Computed values

Calculations on Al₃O₃N [No. 166] with diffusion Monte Carlo on cohesion (with LDA's fixed nodes, against r2SCAN) yield a correction by diffusion Monte Carlo to the cohesive energy of 0.01 eV per atom. Calculations on CsCaBi [No. 129] with r2SCAN meta-GGA yield a net magnetic moment of 0.00 μB per atom. Experiment gives NaCuO2 (C2/m) a volume of 11.45 Å³/atom (diffraction). Calculations on NaCuO₂ [No. 12] with r2SCAN meta-GGA yield a volume of 11.3 Å³ per atom. In experiments on MnSiO3 (P-1), the density is 3.7 g/cm³ (rhodonite, single crystal, natural gem crystal). With r2SCAN+U, we obtain for rhodonite (MnSiO3) [P-1] a density of 3.74 g/cm³ and an energy above competing phases of -4 meV/atom.